HISS run on TiZrIn intermetallic in I4mm, No. 107 finished: mean atomic volume = 20.4 Å^3/atom
r2SCAN+SOC run on Zr5GeTa2C2 in I4/mmm, No. 139 finished: enthalpy of formation = -0.06 eV/atom
DFT (PBEsol) run on CaZn2GaSi in I-4m2 finished: K_0 = 70 GPa
PBEsol+DMFT run on Mn3Ga2Al in Cmmm finished: long-time d-shell moment in the paramagnet (maximum over sites) = 2.727 Bohr magnetons, largest unscreened (instantaneous) d-shell local moment = 3.090 Bohr magnetons
PET-OMat-S (machine-learned potential) run on EuMn2P2 (europium manganese phosphide) in P-3m1, No. 164 finished: mean atomic volume = 17.3 Å^3/atom
hybrid DFT (HSE06) run on Ru3Co2Al5 intermetallic in P4/mmm, No. 123 finished: enthalpy of formation = -0.68 eV/atom
hybrid DFT (HSE06) run on AsP3 in R3, No. 146 finished: calculated band gap E_g = 1.76 eV
hybrid DFT (HSE06) run on BaGe2 (barium germanide) in R-3m, No. 166 (remark: doubtful: it includes the strain energy of another functional's geometry) finished: enthalpy of formation = -0.45 eV/atom
r2SCAN+D3(BJ) run on MgMnSi (magnesium manganese silicide) in P4/nmm, No. 129 (remark: not the ground state) finished: lowest zone-center optical phonon frequency (negative if imaginary) = 186.8 cm^-1
DFT (PBEsol) run on HfCl4 (hafnium chloride) in I41/amd, No. 141 finished: ε_s = 14.8
DFT (PBEsol) run on CuIn4AlTe8 (copper indium aluminum telluride) in P-42m, No. 111 finished: mean atomic volume = 32.9 Å^3/atom
DFT (PBEsol) run on In2Al2PAs3 in P3m1 (remark: without LO-TO splitting) finished: highest optical phonon frequency at Γ = 419 cm^-1
DFT (r2SCAN) run on SrMgPCl in P3m1, No. 156 (remark: doubtful) finished: harmonic average of the effective mass of holes over crystal directions = 0.590 m₀
optPBE-vdW run on Mg4Al3GaAs4O4 in P1, No. 1 finished: enthalpy of formation = -1.55 eV/atom
DFT (r2SCAN) run on Y2Se3 (yttrium selenide) in Fddd, No. 70 finished: calculated band gap E_g = 1.74 eV
DFT (r2SCAN) run on Tl2SrSnTe4 in I-42m (remark: without LO-TO splitting) finished: highest optical phonon frequency at Γ = 175 cm^-1
DFT (LDA) run on NbAu3 in P4/nmm finished: DOS near E_F (about ±0.2 eV) = 0.716 states/eV per atom
DFT (LDA) run on HfW intermetallic in Fd-3m, No. 227 finished: calculated band gap E_g = 0.00 eV
DFT (r2SCAN) run on MnBi2O6 (manganese bismuth oxide) in P-31m, No. 162 (remark: not the ground state) finished: magnetic moment per atom = 0.32 μB/atom
DFT (r2SCAN) run on WNi3 in I4/mmm finished: DOS near E_F (about ±0.2 eV) = 0.644 states/eV per atom, average electron speed at the Fermi level = 3.265 10⁵ m/s, Drude plasma energy ħω_p averaged over directions = 4.310 eV, intraband plasma energy for polarisation parallel to the basal plane = 4.953 eV, mean ρ_0 × λ over crystal directions = 9.886 10⁻¹⁶ Ω m², resistivity–mean free path product in the basal plane = 7.557 10⁻¹⁶ Ω m²
HISS run on Ni6SiGa in P4/mmm, No. 123 finished: calculated band gap E_g = 0.00 eV
DFT (PBEsol) run on Zr2NiAg intermetallic in Fm-3m, No. 225 finished: lowest zone-center optical phonon frequency (negative if imaginary) = 61.07 cm^-1
DFT (r2SCAN) run on WC-type NbN in P-6m2, No. 187, at 2.5 GPa finished: relative volume variation = -0.749 %
DFT (PBEsol) run on Zr2CAs in P63/mmc, No. 194 finished: elastic constant C33 = 291.8 GPa, elastic constant C44 = 145.1 GPa, Poisson's ratio (Voigt–Reuss–Hill average) = 0.291, longitudinal wave velocity of the polycrystalline aggregate = 6.358 km s⁻¹, polycrystalline transverse sound velocity = 3.451 km s⁻¹, Θ_D (elastic) = 455.0 K
DFT (PBEsol) run on Ba2CdWO6 (barium cadmium tungsten oxide) in I4/m, No. 87 (remark: without LO-TO splitting) finished: highest optical phonon frequency at Γ = 815 cm^-1; vs observed: Ba2CdWO6 (Fm-3m): highest zone-centre phonon = 845 cm⁻¹ (powder, Raman)
DFT (PBEsol) run on InAlSTe in Pm, No. 6 finished: polycrystalline transverse sound velocity = 1.927 km s⁻¹, Θ_D (elastic) = 216.2 K
hybrid DFT (HSE06) run on Ni5PtCo2 intermetallic in I4/mmm, No. 139 (remark: doubtful: the cell isn't fully relaxed) finished: calculated band gap E_g = 0.00 eV
r2SCAN+D3(BJ) run on Zn3Ga3Te2SeI3 in P31m, on the lattice of Hg3Ga3Te2SeI3 finished: lowest zone-center optical phonon frequency (negative if imaginary) = 44.35 cm^-1
DFT (r2SCAN) run on Lu2TeH4 in R-3m finished: K_0 = 84 GPa
r2SCAN+rVV10 run on Sb4Si3GeS4 in I-42m finished: enthalpy of formation = 0.21 eV/atom
r2SCAN+rVV10 run on AgMnInTe3 (silver manganese indium telluride) in P1, No. 1 finished: CBM effective mass = 0.16 m₀
PET-MAD-S 1.6 (machine-learned potential) run on PbGeSeTe in R3m, No. 160 (remark: without LO-TO splitting) finished: highest optical phonon frequency at Γ = 162 cm^-1